compound & symmetry & system & method & remark & result & observed \\
\hline
monoclinic Ba$_{2}$LaNbO$_{6}$ (barium lanthanum niobium oxide) & C2/m & - & PBEsol & - & volume 15.8 Å³ per atom & volume = 16.10 Å³/atom (diffraction) \\
tetragonal ScInO$_{3}$ (scandium indium oxide) & I4/mcm & - & PBE & - & computed band gap 1.49 eV & - \\
hexagonal barium iodide & - & - & HSE06@PBE & - & computed band gap 3.95 eV & - \\
vacancy-ordered double perovskite cesium tellurium chloride & - & -1.5% uniaxial deformation along [110] & GLLB-SC & doubtful & mean electron effective mass 0.74 electron masses & - \\
monoclinic ordered In$_{0.25}$Ga$_{0.75}$P$_{0.25}$As$_{0.75}$ & Pm & - & PBEsol & - & volume 23.3 Å³ per atom & - \\
Y2NAs & P3m1 & - & r2SCAN & - & hole mass (harmonic mean over directions) 1.369 m_e & - \\
PbSnO2 & - & sheet, +1% uniaxial strain in its plane, at right angles to a shortest lattice vector & PBE & - & mean electron effective mass 0.50 electron masses & - \\
beta-iron monoboride & Pnma & - & PBEsol & - & density of states within about 0.2 eV of the Fermi level 0.793 states/eV per atom; spin polarisation near the Fermi level -75.06 %; largest spin moment on one atom 1.187 μB & ordered moment = 1.1 μB (for Fe, 4 K, magnetisation) \\
Bi2GaSbTe6 & - & sheet, on the lattice of Bi2InSbTe6 & PW91 & doubtful & electron affinity 4.61 eV & - \\
antimony telluride & - & nanosheet & HSE06 & - & computed smallest direct gap 1.153 eV & - \\
monoclinic Zr$_{3}$Si$_{3}$N$_{8}$ & Pm & same cell size and shape as Ge$_{3}$Si$_{3}$N$_{8}$ & HSEsol & - & computed band gap 3.03 eV & - \\
hexagonal Ba$_{3}$Mn$_{2}$WO$_{9}$ (barium manganese tungsten oxide) & P6$_{3}$/mmc & - & PBE+U & - & volume 14.1 Å³ per atom & - \\
trigonal SnSi$_{2}$Ge$_{3}$ & P3m1 & P = 1 GPa & PBEsol & - & density of states within about 0.2 eV of the Fermi level 0.065 states/eV per atom & - \\
cubic indium(I) sulfide & Pn-3m & - & PBE & - & density 3.055 g/cm³; mean distance to the nearest neighbour 2.848 Å; lattice constant a 6.577 Å; mean distance from the In site to its 2 nearest neighbours 2.848 Å & In2S (phase not stated): density = 5.87 g/cm³ \\
tetragonal Ru$_{4}$GeP & P4mm & - & PET-OMat-S (machine-learned potential) & - & formation energy -0.11 eV per atom & - \\
tetragonal ordered GaP$_{0.4}$As$_{0.6}$ & I-4m2 & -0.5% uniaxial deformation along [100] & vdW-DF-C09 & - & hole mass (harmonic mean over directions) 0.103 m_e & - \\